compound, symmetry, theory, formation energy per atom [eV atom⁻¹], experiment
K3CuO4, Immm, DFT (r2SCAN), -1.03, -
SrIr2SnAs, #129, DFT (r2SCAN), -0.58, -
wurtzite beryllium selenide, -, HSEsol, -0.95, -
C14 ZrAl2, P63/mmc, DFT (r2SCAN), -0.61, "formation enthalpy -168.9 kJ/mol (C14 Laves, MgZn2 type (hP12), 298 K, solution calorimetry in liquid Al)"
Cu2BeO3, #119, DFT (r2SCAN), -1.47, -
FeAlF5, #15, r2SCAN+U, -3.29, -
CeNb6Ru3, #12, DFT (r2SCAN), -0.22, -
EuIn2O4, #227, r2SCAN+rVV10, -2.27, -
Pb5Hg2Br10, Amm2, r2SCAN+rVV10, -0.89, -
Li2FeO3, #36, DFT (r2SCAN), -1.77, -
cryolite-type sodium hexafluorovanadate(III), -, DFT-PBE, -2.84, -
AgAlSi2P4, I-4, HSEsol, -0.31, -
HfOSe, #129, vdW-DF-cx, -2.47, -
K2Cu2TiS4, #134, DFT-PBE, -1.07, -
BaFe2P2, #139, DFT-PBE, -0.85, -
W2MoReB4, #25, DFT (r2SCAN), -0.34, -